* OTi2Zr [Cmmm, no. 65]: phonons alone in r²SCAN, at 300 K mean free path of electrons at 300 K in r2SCAN, with any correction for spin-orbit coupling 6.0 nm, phonon-limited resistivity at 300 K 28.01 μΩ cm
* Cs3I6Lu [C2, no. 5], (110) facet: r²SCAN+rVV10 surface energy 0.15 J/m2
* Sc2Cu2Zn15 [R-3m]: linear response in r²SCAN electron-phonon coupling λ 0.44
* Pd9Te4 [P21/c]: r2SCAN bulk modulus 108 GPa
* C2SbTi3 [P63/mmc, no. 194]: r2SCAN ratio of the second-greatest to the greatest of the three principal plasma energies 1, share of sunlight that a flat surface absorbs 42 %, transmittance of daylight through a film 10 nm thick 36 %, plasmonic quality −ε1/ε2 at 633 nm 0.32, reflectance at 633 nm 56 %, contrast of the reflectance between polarisations at 633 nm 1 points
* DyFeO3 [Pnma], (121) surface: r²SCAN+U (remark: 4f levels left out) ionization energy 6.06 eV
* CaIr2Zn9 [I41/amd, no. 141]: r²SCAN, with independent particles film's extinction coefficient k at 365 nm 2.90, film's refractive index n at 365 nm 1.85
* Ag7Na6 [R-3m, no. 166]: optB88-vdW volume 22.1 Å³/atom
* delafossite LaCuO2 [R-3m]: r²SCAN+rVV10 net moment 0.00 μB/atom
* Pr4AsS3 [Pm-3m]: r²SCAN, with independent particles film's extinction coefficient k at 365 nm 0.87, film's refractive index n at 365 nm 2.31
* CuMg2V2O8 [P-1]: r²SCAN+U density 3.59 g/cm³
* Ca3LiSb [Cmcm, no. 63]: r2SCAN energy of formation -0.52 eV/atom
* O3-CrKO2: r²SCAN+U bulk modulus 129 GPa
* ZnGaAsS [R3m]: Boltzmann equation in r²SCAN+rVV10 share of the lattice thermal conductivity that is tunnelling between modes at 300 K by the Boltzmann equation in r2SCAN 0.50 %, ratio of the best direction's lattice thermal conductivity to the worst's at 300 K by the Boltzmann equation in r2SCAN 1.05, lattice thermal conductivity in its worst direction at 300 K by the Boltzmann equation in r2SCAN 21.70 W/(m K), mean width of the phonons, as a share of their frequency, at 300 K by the Boltzmann equation in r2SCAN 1.40 %, mean lattice thermal conductivity at 300 K by the Boltzmann equation in r2SCAN 22.43 W/(m K)
* B2TiW [Amm2, no. 38]: r2SCAN density 10.27 g/cm³, energy above competing phases 11 meV/atom, cohesive energy 7.08 eV/atom, states at Fermi level 0.18 per eV per atom
* Zr5Sb3S [P63/mcm], (11-22) surface: PBEsol work function 3.82 eV
* SmCuAl [P-62m]: r2SCAN ratio of the second-greatest to the greatest of the three principal plasma energies 0.72, share of sunlight that a flat surface absorbs 43 %, transmittance of daylight through a film 200 nm thick 0.00 %, plasmonic quality −ε1/ε2 at 555 nm 0.03, reflectance at 555 nm 54 %, contrast of the reflectance between polarisations at 555 nm 3 points
* AlAsCdSe [Pmm2, no. 25]: DD-r²SCANH with spin-orbit coupling calculated band gap 1.41 eV
* cubic double perovskite AlO6Sr2Ta, temperature: 300: r2SCAN lattice thermal conductivity in r2SCAN at 300 K in the best direction 9.25 W/(m K), mean lattice thermal conductivity with one isotope of each element at 300 K by the Boltzmann equation in r2SCAN 9.26 W/(m K), share of the heat-carrying phonons' scattering that is by four-phonon collisions at 300 K by the Boltzmann equation in r2SCAN 15.1 %, free path beyond which half of the heat is carried at 300 K by the Boltzmann equation in r2SCAN 7.2 nm, lattice thermal conductivity along a at 300 K by the Boltzmann equation in r2SCAN 9.25 W/(m K), lattice thermal conductivity along b at 300 K by the Boltzmann equation in r2SCAN 9.25 W/(m K)
* CsCl-type MgRh: isotropic Eliashberg theory in r²SCAN superconducting temperature by isotropic Eliashberg theory in r2SCAN, with any correction for spin-orbit coupling 0.0 K
* GaIn3Sb4 [P-43m, no. 215], (311) facet: r²SCAN+rVV10 surface energy 0.50 J/m2
* SnSe2 [Fdd2], (110) surface: r2SCAN surface energy 0.21 J/m2
* RuIr2 [P-3m1]: Ziman's formula (on r²SCAN's electron-phonon coupling, with PBEsol's spin-orbit correction) rise of the phonon-limited resistivity with temperature at 300 K in r2SCAN, with any correction for spin-orbit coupling 0.368 % per K
* In2SiTe [I-42d, no. 122], (110) facet: r²SCAN+rVV10 surface energy 0.64 J/m2
* OSeTh [P4/nmm, no. 129]: r2SCAN volume 19.2 Å³/atom; vs lab value: volume = 18.88 Å³/atom (100 K, diffraction)
* CaGeN2 [I-42d]: r²SCAN+rVV10 density 4.50 g/cm³, energy above competing phases -142 meV/atom, cohesive energy 4.83 eV/atom
* CdZnSeS [R3m]: Boltzmann equation in r²SCAN share of the lattice thermal conductivity that is tunnelling between modes at 300 K by the Boltzmann equation in r2SCAN 1.81 %, ratio of the best direction's lattice thermal conductivity to the worst's at 300 K by the Boltzmann equation in r2SCAN 1.08, lattice thermal conductivity in its worst direction at 300 K by the Boltzmann equation in r2SCAN 5.44 W/(m K), mean width of the phonons, as a share of their frequency, at 300 K by the Boltzmann equation in r2SCAN 3.25 %, mean lattice thermal conductivity in r2SCAN at 300 K 5.58 W/(m K)
* Cs2F5Sm [Pnma, no. 62]: HSE06 (remark: 4f levels left out) calculated least direct gap 8.76 eV
* CrV2Te4 [Cm]: r²SCAN+rVV10, for the best-conducting or the mean polarisation (remark: above a zero of ε1 at 0.40 eV that is too damped to count) energy of the lowest plasmon for the best-conducting or the mean polarisation 17.76 eV
* Fe4Zn9 [I-43m]: r²SCAN+DMFT at 600 K with a fixed double counting resistivity's change with a tenth of the assumed scattering rate 1 %, paramagnet's electronic thermal conductivity at 600 K by DMFT 9.2 W/(m K)
* HfN3Y2 [Immm, no. 71]: Eliashberg theory (on r²SCAN's linear response, with PBEsol's spin-orbit correction) Sommerfeld coefficient γ in r2SCAN, with any correction for spin-orbit coupling 3.47 mJ/(mol K²), superconducting temperature by anisotropic Eliashberg theory in r2SCAN, with any correction for spin-orbit coupling 0.7 K, electron-phonon coupling λ 0.40, superconducting temperature by isotropic Eliashberg theory 0.6 K, London penetration depth without defects in r2SCAN, with any correction for spin-orbit coupling 44 nm, coherence length without defects in r2SCAN, with any correction for spin-orbit coupling 1483 nm
* Al2Ca3N4 [C2/c, no. 15]: Meep, on r²SCAN with the gap of HSE06 efficiency of a flat lens's zone at 532 nm 41.6 %